First-principles data

Within DFT (PBEsol), monoclinic In2SiGeO7 (Cm) (uniaxial strain ∥ [001]: -1.6%) is found to have a maximum first-shell bond length around oxygen of 1.758 Å and a mean lateral strain ε_lat of 0.568 %. Within DFT (PBE), YAgOTe (R3m) (remark: doubtful: it includes the strain energy of another functional's geometry) is found to have a ΔHf of -1.39 eV/atom. monoclinic KAg3Se2 (C2/m) ((010) plane strained biaxially by +3%) was studied in DFT (PBE), where its energy difference ΔE with respect to the unstrained lattice equals 6.363 meV per atom and its average in-plane normal stress (+ tensile, − compressive) equals 1.312 GPa. Within DFT (PBE), trigonal PdAu6CuIn2 (P3m1) is found to have an atomic volume of 20.1 Å^3/atom. tetragonal Fe3PtPd (P4mm) (same cell size and shape as Fe3PtNi) was studied in DFT (PBEsol), where its DOS near EF (about ±0.2 eV) equals 0.847 states/eV per atom, its spin polarization near the Fermi level equals -13.54 % and its maximum spin magnetic moment on a single atom equals 2.810 μ_B. Within rSCAN, tetragonal SrPd2As2 (I4/mmm) is found to have a DOS near EF (about ±0.2 eV) of 0.378 states/eV per atom. Within SevenNet-l3i5 (machine-learned potential), Hf2Zr2C3N (R-3m) (-3.6% biaxial strain in the (0001) plane) is found to have an energy difference ΔE with respect to the unstrained lattice of 51.39 meV per atom and an average in-plane normal stress (+ tensile, − compressive) of -18.86 GPa. hexagonal Nb2CO (P-6m2) was studied in r2SCAN meta-GGA, where its DOS near EF (about ±0.2 eV) equals 0.100 states/eV per atom. tetragonal Co8NiB2Si4 (I-42m) was studied in DFT (PBE), where its maximum spin magnetic moment on a single atom equals 0.220 μ_B. Zn5S2Se3 (I-4m2) was studied in PBE+D3(BJ), where its computed energy band gap equals 1.56 eV. As measured, ZnS0.4Se0.6 (alloy, F-43m) has a band gap of 2.83 eV (film, optical transmittance). orthorhombic Ag3Cu3Sn2 (Pmm2) (under +3% shear between [010] and [001]) was studied in DFT (PBE), where its average nearest-neighbor distance ⟨dNN⟩ equals 2.788 Å, its shortest Sn nearest-neighbour distance equals 2.807 Å and its maximum first-shell bond length around tin equals 3.093 Å. trigonal GaAlN2 (P3m1) ((0001) plane strained biaxially by +0.8%) was studied in revPBE+D3(BJ), where its average electron effective mass equals 0.25 m₀. Rb2AgBiCl6 (Fm-3m) was studied in DFT (PBEsol), where its computed lowest direct bandgap equals 2.634 eV. An ultrathin sheet of InGaS2 (+1% in-plane biaxial strain) was studied in optB86b-vdW (remark: doubtful), where its harmonic mean of the directional hole effective masses equals 3.642 m₀. Within r2SCAN meta-GGA, orthorhombic In6Ga2Te7S (Amm2) (uniaxial strain ∥ [100]: -1%) is found to have an energy difference ΔE with respect to the unstrained lattice of 0.577 meV per atom and a uniaxial stress (tension positive) of -0.577 GPa. Within PW91, trigonal Cu2InGaO4 (P-3m1) is found to have a computed energy band gap of 0.50 eV.